DFT (PBEsol) run on AuCu3-type ScPd3 finished: density of states within about 0.2 eV of the Fermi energy = 0.665 states/eV per atom, mean Fermi velocity ⟨vF⟩ = 3.682 10⁵ m/s, direction-averaged Drude plasma frequency = 4.826 eV, (ρλ)_avg over directions = 11.09 10⁻¹⁶ Ω m²
TASK run on 2H-LiNbS2 [P63/mmc], under an applied pressure of 12 GPa finished: calculated band-gap energy = 0.96 eV
DFT (PBEsol) run on LiIrGa2 [Fm-3m] finished: density of states within about 0.2 eV of the Fermi energy = 0.384 states/eV per atom, mean Fermi velocity ⟨vF⟩ = 8.204 10⁵ m/s, polycrystalline shear modulus in the Voigt-Reuss-Hill approximation = 43.35 GPa, Young's modulus E in the Hill approximation = 117.9 GPa, elastic tensor component C11 = 158.3 GPa, elastic tensor component C12 = 130.6 GPa
RPBE run on α-Ti, under an applied pressure of 12 GPa finished: V/N = 16.2 Å^3/atom; vs lab value: Ti (P63/mmc) at ambient pressure: volume 17.66 Å³/atom (diffraction)